Simulation summary

C11b FeAl₂ (100), d_slab = 5.9 Å; DFT-LDA (remark: doubtful); vacuum work function 4.20 eV
YbSi (001) [Cmcm, #63], d_slab = 5.8 Å; r2SCAN meta-GGA; vacuum work function 3.53 eV
HfTi2, (100) film, about 7 Å thick ({111} on the underlying cubic axes), with Nb for the outermost Ti; GGA-PBEsol; vacuum work function 4.62 eV
LaCu₂ (112̄0) [P6/mmm, #191], d_slab = 4.3 Å; PBE+D4; vacuum work function 3.57 eV
B2 RuTi [Pm-3m], (110) surface, 10.9 Å film; GGA-PBE; vacuum work function 4.48 eV
TaNbN₂ (112̄0) [P6̄m2, #187], d_slab = 4.4 Å; GGA-PBEsol; vacuum work function 3.66 eV
ZrNbBSi (112̄0) [R3m, #160], d_slab = 5.1 Å; WC; vacuum work function 3.73 eV
half-Heusler MnPtSb (110), d_slab = 11.0 Å; GGA-PBE; vacuum work function 4.55 eV
TiAlAs (010) [Fdd2, #43], d_slab = 4.4 Å; GGA-PBE; vacuum work function 3.93 eV
Pt₂GeSi (100) [Pmn2₁, #31], d_slab = 3.7 Å; WC (remark: doubtful); vacuum work function 4.92 eV
1T-TaS₂ [P3̄m1, #164], isolated sheet, 3L; r2SCAN meta-GGA; vacuum work function 5.13 eV [experiment: TaS2 (P-3m1): work function = 5.2 eV]
CuSn₄ (110) [Ccce, #68], d_slab = 5.6 Å; revPBE; vacuum work function 4.14 eV